Formula & Symmetry & System & Theory & Remark & Result & expt. \\
\hline
Mo2Ru3Co2 & P3m1, no. 156 & Ti_Mo (site 1 of 4), 25% Ti substitution & PBEsol+DMFT & - & largest screened d-shell local moment in the paramagnetic phase 0.773 μ_B; maximum equal-time d-shell moment 1.762 μ_B & - \\
Sr2Pt2Sn & C2/c, no. 15 & - & HISS & - & electronic DOS in a window of about ±0.2 eV centered on the Fermi energy 0.402 states/eV per atom & - \\
Y6BS5 & C2/m & (100) surface, 9.4 Å film & r²SCAN+SOC & - & work function Φ 3.33 eV & - \\
TaNb3V2C3 & P3m1, no. 156 & neutral Vac_Nb (site 2 of 3), supercell size: 36 atoms & DFT-PBEsol & - & electronic DOS in a window of about ±0.4 eV centered on the Fermi energy 0.581 states/eV per atom & - \\
In3Ga2P3Sb2 & Cm, no. 8 & - & r²SCAN+D4 & doubtful: it includes the strain energy of another functional's geometry & enthalpy of formation -0.28 eV atom⁻¹ & - \\
Hf4CuGa & P4/mcc, no. 124 & (101) facet, 4.0 Å thin film & optB88-vdW & - & electronic DOS in a window of about ±0.2 eV centered on the Fermi energy 1.058 states/eV per atom & - \\
Rh2Ni3 & R-3m & (10-11) surface, 6.7 Å film & DFT-r2SCAN & - & net magnetic moment μ 0.86 μ_B/atom & - \\
Mo5Si3 & C2/c, no. 15 & Au_Mo (6-fold site), sublattice concentration 1/20 & MS-PBEl & - & electronic DOS in a window of about ±0.4 eV centered on the Fermi energy 0.644 states/eV per atom & - \\
Mg3Sc2SiO8 & Cm, no. 8 & - & SCAN+rVV10 & - & direction-averaged hole mass m_h (harmonic mean) 2.174 m₀ & - \\
monazite-type CaSO4 & P21/c & Te substituting for S, 1 in 4 & DFT-HSE06 & doubtful & substitution energy 4.05 eV & - \\
MoSi2O6 & C2/c, no. 15 & - & PBEsol+DMFT & - & largest screened d-shell local moment in the paramagnetic phase 0.200 μ_B; maximum equal-time d-shell moment 1.609 μ_B & - \\
V9Cu & Cmmm & - & DFT-PBEsol & without LO-TO splitting & maximum zone-center phonon frequency (no LO-TO splitting) 268 cm⁻¹ & - \\
Ti3Ru & Immm & (010) surface, 13.3 Å film & DFT-HSE06 & - & theoretical VBM–CBM gap 0.00 eV & - \\
HfZr2Ag & P4/mmm, no. 123 & (110) facet, 6.7 Å thin film & DFT (LDA) & doubtful: it includes the strain energy of another functional's geometry & surface energy per unit area 2.07 J/m² & - \\
La5Ag4 & C2/m, no. 12 & (010) facet, 4.0 Å thin film & HSE03 & - & work function Φ 2.67 eV & - \\
AgZnPS4 & I-4 & - & SevenNet-l3i5 (machine-learned potential) & - & enthalpy of formation -0.38 eV atom⁻¹ & - \\
CuCoNiO4 & Imma & neutral Cu vacancy, 28-atom cell, from the pure elements & DFT-r2SCAN & doubtful: the reference from which the result counts may be unsound & formation enthalpy 1.89 eV & - \\
ZrCuGa & P-6m2, no. 187 & (11-20) facet, 8.3 Å thin film & r²SCAN+D3(BJ)-ATM & doubtful: the cells may differ in a second way, such as a distortion that only some of them made, so their differences needn't come from the stated change & work function Φ 4.36 eV & - \\
Hf2ZrCrN4 & Pmmm, no. 47 & - & DFT-HSE06 & - & enthalpy of formation -1.50 eV atom⁻¹ & - \\
Ti5NbAl6 & Immm & (001) surface, 11.9 Å film & DFT-r2SCAN & - & mean distance to the closest neighbouring atom 2.783 Å; z_max − z_min of the slab's atomic positions 9.903 Å; shortest interatomic distance 2.766 Å & - \\
Zn2In3AlO8 & R-3m, no. 166 & neutral V_Zn, 28 atoms per supercell, pure elements as reference & r²SCAN+D4 & - & formation enthalpy 6.84 eV & - \\
L12 TaRh3 & Pm-3m, no. 221 & - & r²SCAN+SOC & - & average volume per atom 14.4 Å3/atom & volume 14.38 Å³/atom (diffraction) \\
ZrP2O6F2 & P-3m1, no. 164 & two-dimensional structure, layer number N = 1 & r²SCAN+D3(BJ) & - & E_vac − E_CBM 3.41 eV & - \\
La2Rh2In3 & C2/m & (100) surface, 9.4 Å film & DFT-HSE06 & - & theoretical VBM–CBM gap 0.00 eV & - \\
Ti2TaAl9 & C2/m, no. 12 & (100) facet, 13.7 Å thin film & DFT-HSE06 & - & electronic DOS in a window of about ±0.2 eV centered on the Fermi energy 0.399 states/eV per atom & - \\
NbCoGe & P63mc, no. 186 & (11-20) facet, 8.0 Å thin film & DFT-PBEsol & - & surface energy per unit area 2.58 J/m² & - \\
Ga3P2Sb & Cm, no. 8 & - & DFT-PBEsol & doubtful: the gap is so narrow that the bands may be crossed or inverted & theoretical VBM–CBM gap 0.10 eV & Ga3P2Sb (alloy, F-43m): band gap 1.65 eV (film) \\
LiTa3O8 & P21/c & - & AM05 & doubtful: it includes the strain energy of another functional's geometry & enthalpy of formation -2.76 eV atom⁻¹ & - \\
Ba2Sr3InGa5 & P-6m2, no. 187 & Y_Sr (14-fold site), sublattice concentration 1/12 & r²SCAN+SOC & - & electronic DOS in a window of about ±0.4 eV centered on the Fermi energy 0.543 states/eV per atom & - \\
Sr4FeCo3N8 & Cm, no. 8 & - & optPBE-vdW & - & electronic DOS in a window of about ±0.4 eV centered on the Fermi energy 0.653 states/eV per atom; mixing energy relative to SrFeN2 and SrCoN2 in the Cmce structure -5.864 meV atom⁻¹ & - \\
La3Pd2Sn4 & C2/m & (010) surface, 7.0 Å film & SOGGA & - & electronic DOS in a window of about ±0.2 eV centered on the Fermi energy 0.978 states/eV per atom & - \\
Hf3Se2 & - & neutral V_Hf (8-fold site) in a sheet, supercell size: 20 atoms & DFT-r2SCAN & - & theoretical ε(lowest unoccupied) − ε(highest occupied) 0.000 eV & - \\